First-principles data

Tl2Ge2S5 (space group C2/c), gap: HSE06, wavelength: 589, thickness: 500; r2SCAN with independent particles and HSE06's gap; variation of the optical absorption onset with polarisation 0.10 eV; α(589 nm) 0.00 per μm; photovoltaic efficiency limit for an absorber thickness of 500 nm 3.1 %; independent-particle electronic dielectric constant 5.78; Abbe no. 11.3
G-type lanthanum disilicate, gap: HSE06, wavelength: 265, thickness: 500; r2SCAN with independent particles and HSE06's gap; variation of the optical absorption onset with polarisation 0.05 eV; α(265 nm) 0.00 per μm; photovoltaic efficiency limit for an absorber thickness of 500 nm 0.0 %; independent-particle electronic dielectric constant 3.02; Abbe no. 59.8
GaInS$_{3}$ (space group Cmc2$_{1}$), gap: G0W0, wavelength: 589, thickness: 500; r2SCAN with independent particles and G0W0's gap; variation of the optical absorption onset with polarisation 0.24 eV; α(589 nm) 0.00 per μm; photovoltaic efficiency limit for an absorber thickness of 500 nm 2.5 %; independent-particle electronic dielectric constant 5.86; Abbe no. 15.1
rhombohedral indium monoselenide, gap: G0W0, wavelength: 589, thickness: 500; r2SCAN+rVV10 with independent particles and G0W0's gap; variation of the optical absorption onset with polarisation 1.20 eV; α(589 nm) 2.52 per μm; photovoltaic efficiency limit for an absorber thickness of 500 nm 28.1 %; independent-particle electronic dielectric constant 7.21 [measured: electronic permittivity 7.4 (in the basal plane)]